Computed values

crystal	symmetry	theory	volume per atom [Å³/atom]	lab value
LiCu2P	P-3m1	r2SCAN	12.9	-
MoN2H2	R3m	vdW-DF3-opt2	8.0	-
uranyl dibromide	Cmmm	r²SCAN+rVV10	24.9	-
SrRuPF	P4/nmm	r²SCAN+rVV10	17.2	-
OsB	P-6m2	r²SCAN+rVV10	10.3	-
LuI2Br	C2/m	r²SCAN+rVV10	38.8	-
CrB-type ThPt	-	PBEsol	23.9	-
vanadia	Imm2	r2SCAN	12.8	V2O5 (Pmmn): volume = 12.91 Å³/atom (diffraction)
SrCa3Bi4	Pm-3m	r2SCAN	36.0	-
SrCdSi	P4/nmm	rev-vdW-DF2	25.4	-
RbSrBiO3	P6_3	r2SCAN	20.3	-
WMoO6	P2_1	r²SCAN+rVV10	12.9	-
ReGa3	P4_2/mnm	r2SCAN	18.4	-
Ta3Sb	Pm-3n	r²SCAN+rVV10	18.1	volume = 18.24 Å³/atom (diffraction)
RbCd2	Imma	LDA	30.0	-
double perovskite Ba2ScTaO6	Fm-3m	r²SCAN+rVV10	13.8	-
antimony(III) bromide	P6_3	r²SCAN+D3	35.9	SbBr3 (P212121): volume = 34.39 Å³/atom (diffraction)
Ni2ScSbO6	R3	r²SCAN+U	10.9	-
ThNi2Zn3	P6/mmm	r2SCAN	15.7	-
Zr2SeS2	Cc	r2SCAN	21.1	-
K3TaSe4	I-43m	r2SCAN	32.5	-
CsAu4P4	I-4m2	PBEsol	23.5	-
Cs2RbAg3Sb2	R-3m	r2SCAN	37.0	-
CaSnTe2	P4/nmm	r²SCAN+rVV10	32.0	-
Re2Al	I4/mmm	r2SCAN	14.2	-
KTl(CN)4	Cmmm	r2SCAN	23.4	KTl(CN)4 (I41/a): volume = 21.34 Å³/atom (295 K, diffraction)
NaMgIn2	P4/nmm	r2SCAN	24.8	-
LiB6C	Amm2	r2SCAN	7.6	-
HfSnO4	Pnc2	HSE06	12.1	-
Rb2Po2O5	Pba2	r2SCAN	19.2	-
defect chalcopyrite zinc gallium sulfide	-	HSE06	21.3	-
Sr2La4Ti5O18	R-3	r2SCAN	12.2	-